| formula | space group | system | method | remark | result | measured |
|---|---|---|---|---|---|---|
| Mo4S2SeTe5 | P3m1 | +1% uniaxial strain along [11-20] | rev-vdW-DF2 | - | energy relative to the unstrained structure 0.810 meV/atom; applied uniaxial stress (σ > 0 for tension) 1.275 GPa | - |
| RuRhCo2 | #166 | - | GGA-PBEsol | - | density of electronic states g(E) within roughly 0.2 eV on either side of the Fermi level 1.387 states/eV per atom; average Fermi velocity 3.502 10⁵ m/s; degree of spin polarisation around EF -14.85 %; highest spin moment of any atom 1.222 Bohr magnetons | - |
| Sr2MnO4 | #139 | -1% uniaxial strain along [110] | r²SCAN | doubtful | average electron effective mass 0.39 mₑ | - |
| HgGeTe2 | - | 2D slab, +1.2% biaxial strain in its plane | GGA-PBEsol | - | ⟨dNN⟩ 2.712 Å; geometric thickness (center to center of the outermost atoms) 4.888 Å; minimum first-shell distance around Ge 2.648 Å; d_max from Ge to its first coordination shell 2.832 Å | - |
| Cs2AgSbBr6 double perovskite | #225 | -3% biaxial strain in the (001) plane, other dimensions held | PET-OMat-S (machine-learned potential) | - | energy relative to the unstrained structure 11.19 meV/atom; mean biaxial stress (tension positive) -1.798 GPa | - |
| LiSbHf2O6 | #121 | at 4 GPa | GGA-PBEsol | - | V/N 12 Å3/atom | - |
| orthorhombic KNbO3 | - | - | PBE0@PBE | - | computed energy band gap 4.5 eV | - |
| Cs2NaAlCl6 | #225 | - | PET-OMat-S (machine-learned potential) | - | V/N 29 Å3/atom | - |
| TiWN | #8 | - | RPBE | - | computed energy band gap 0.0 eV | - |
| HfGe3O8 | #65 | -2.4% biaxial strain in the (001) plane | HSE06@PBE | - | computed direct gap Eg,dir 4.031 eV | - |
| WSi2 | #71 | on the lattice of TiSi2 | WC | - | density of electronic states g(E) within roughly 0.2 eV on either side of the Fermi level 0.310 states/eV per atom; average Fermi velocity 5.891 10⁵ m/s | - |
| SnPtTe4 | #10 | +1.2% uniaxial strain along [010] | GGA-PBEsol | - | density of electronic states g(E) within roughly 0.2 eV on either side of the Fermi level 0.378 states/eV per atom; energy relative to the unstrained structure 0.874 meV/atom; applied uniaxial stress (σ > 0 for tension) 0.909 GPa | - |
| Co3Pd | #44 | -3% uniaxial strain along [100], other dimensions held | GGA-PBEsol | doubtful | energy relative to the unstrained structure 14.35 meV/atom | - |
| 1T-TiSe2 | - | - | PBE+D3(BJ) | - | ΔEf -1.1 eV per atom | - |
| HfZrCl8 | P2 | - | PBE+D3(BJ) | doubtful | average electron effective mass 6.60 mₑ | - |
| zinc-blende GaP | #216 | - | r²SCAN | - | V/N 21 Å3/atom | volume = 20.24 Å³/atom (diffraction) |